First-principles data

compound  space group  experimental value  theory  cell volume per atom [Å³ per atom]
Ta2Co3Zn2  R-3m  -  DFT (r2SCAN)  14
Zr3Pt4Si4  Immm  -  DFT (r2SCAN)  16
V5Si4  P41212  -  DFT (r2SCAN)  13
Tl2PbSiO4  Pmn2_1  -  r2SCAN+rVV10  19
Na3Mn2InS6  P-1  -  DFT (r2SCAN)  20
ordered SrHf0.25Ti0.75O3  Cmmm  -  DFT (r2SCAN)  12
MoNi6Pd  P4/mmm  -  DFT (r2SCAN)  12
TaPt3  P6_3/mmc  TaPt3 (Pmmn): volume = 15.39 Å³/atom (diffraction)  DFT (r2SCAN)  16
Sr6Rh2NI3  C2/m  -  r2SCAN+rVV10  30
Mg5NiAg2  Pbam  -  DFT (r2SCAN)  18
Pt3CuSi5  C2/c  -  DFT (r2SCAN)  16
C12H20N6O2  P-1  volume = 8.45 Å³/atom (101 K, diffraction)  r2SCAN+rVV10  8